Co2PtNi in Cmmm, #65 (-0.75% uniaxial strain along [001]) was studied in EAM (force field), where its volume per atom equals 12 Å3/atom.
Within GGA-PBEsol, InAl6P2Sb5 in R3m is found to have a volume per atom of 27 Å3/atom.
Experimentally, SiO2 (P3121) has a volume of 12.62 Å³/atom (diffraction). SiO2 in P6522, #179 was studied in SevenNet-l3i5 (machine-learned potential), where its volume per atom equals 18 Å3/atom.
In the lab, CoFe (Pm-3m) shows a volume of 11.66 Å³/atom (diffraction). CoFe in Pm-3m, #221 was studied in DFT-LDA, where its volume per atom equals 11 Å3/atom.
Experimentally, unstrained ZnPtF6 (R-3) has a volume of 12.37 Å³/atom (diffraction). ZnPtF6 in R-3 (-1% uniaxial strain along [11-20]) was studied in PET-OMat-S (machine-learned potential), where its volume per atom equals 13 Å3/atom.
Within GGA-PBE, Mg2BiBr in R-3m, #166 is found to have a volume per atom of 28 Å3/atom.
In experiments on ZrO2 (P42/nmc) at ambient pressure, the volume is 11.16 Å³/atom (diffraction). Within PET-OMAD-S (machine-learned potential), tetragonal ZrO2 (at 1.5 GPa) is found to have a volume per atom of 11 Å3/atom.
Measurements on unstrained ZrGeO4 (I41/a) find a volume of 10.41 Å³/atom (diffraction). Within GGA-PBEsol, scheelite ZrGeO4 (-1.2% biaxial strain in the (110) plane) is found to have a volume per atom of 10 Å3/atom.
CuAu-ordered GaSb0.5As0.5 in P-4m2, #115 (-0.8% biaxial strain in the (110) plane) was studied in MACE-MPA-0 (machine-learned potential), where its volume per atom equals 27 Å3/atom.
Tb4CoCd in F-43m, #216 was studied in GGA-PBE, where its volume per atom equals 26 Å3/atom.
Within SevenNet-0 (machine-learned potential), Sn2TiSiO8 in Cmm2, #35 is found to have a volume per atom of 11 Å3/atom.
Within RPBE, TaCrN2 in Pmm2, #25 is found to have a volume per atom of 10 Å3/atom.
Within GGA-PBE, Al2PAs in P-4m2 is found to have a volume per atom of 22 Å3/atom.
As measured, PtS2 (P-3m1) has a volume of 18.26 Å³/atom (diffraction). Within PBE+D3(BJ), PtS2 in P63/mmc, #194 is found to have a volume per atom of 18 Å3/atom.
Within MACE-MPA-0 (machine-learned potential), ordered Hg0.5Zn0.5S in P3m1, #156 (at 2 GPa) is found to have a volume per atom of 23 Å3/atom.
ordered Ga0.5Al0.5N in R3m, #160 (at 0.5 GPa) was studied in PBE+D3(BJ), where its volume per atom equals 11 Å3/atom.
Within GGA-PBEsol, CoPd in P-6m2 (-1.2% uniaxial strain along [11-20]) is found to have a volume per atom of 13 Å3/atom.
In experiments on unstrained TiO2 (I41/amd), the volume is 12.01 Å³/atom (diffraction). anatase TiO2 in I41/amd (-1% biaxial strain in the (001) plane) was studied in GGA-PBEsol, where its volume per atom equals 11 Å3/atom.
Within PET-OMAD-S (machine-learned potential), Na3BiSe4 in I-43m is found to have a volume per atom of 25 Å3/atom.
La2MoN2O2 in P-6m2 was studied in MACE-MPA-0 (machine-learned potential), where its volume per atom equals 16 Å3/atom.
As measured, unstrained AlAsO4 (P3121) has a volume of 13.61 Å³/atom (173 K, diffraction). Within GGA-PBEsol, alarsite (AlAsO4) (+1.5% biaxial strain in the (0001) plane) is found to have a volume per atom of 14 Å3/atom.
Within SevenNet-0 (machine-learned potential), TaNb5N6 in Imm2 (-2% uniaxial strain along [001]) is found to have a volume per atom of 11 Å3/atom.
Experimentally, unstrained SnO2 (P42/mnm) has a volume of 11.92 Å³/atom (diffraction). alpha-PbO2-type SnO2 in Pbcn (-1% biaxial strain in the (010) plane) was studied in DFT-LDA, where its volume per atom equals 12 Å3/atom.
Within rVV10, ZrSn3Se8 in P-3m1 is found to have a volume per atom of 27 Å3/atom.
Experiment gives BiSe (Fm-3m) a volume of 26.87 Å³/atom (diffraction). Within GGA-PBE, rock salt BiSe is found to have a volume per atom of 29 Å3/atom.
LuYOsAu in F-43m, #216 was studied in GGA-PBE, where its volume per atom equals 21 Å3/atom.
Within GFN1-xTB (tight binding), B2NP in P-6m2, #187 (remark: doubtful: it relaxed to a cell whose proportions differ from the given one's by over 8%) is found to have a volume per atom of 12 Å3/atom.
Within CHGNet 0.3.0 (machine-learned potential), ordered In0.75Sc0.25N in R3m, #160 is found to have a volume per atom of 16 Å3/atom.
Within PET-OMat-S (machine-learned potential), Mn2Co2N in Cmmm, #65 is found to have a volume per atom of 10 Å3/atom.
Within PBE+U, EuNi2Ge3 in I4/mmm, #139 is found to have a volume per atom of 18 Å3/atom.
Experiment gives LiNbO3 (R-3c) at ambient pressure a volume of 10.29 Å³/atom (diffraction). Within PET-OMat-S (machine-learned potential), paraelectric LiNbO3 in R-3c, #167 (at 5 GPa) is found to have a volume per atom of 11 Å3/atom.
GaB3As2Sb2 in P3m1, #156 (at 4 GPa) was studied in GGA-PBEsol, where its volume per atom equals 17 Å3/atom.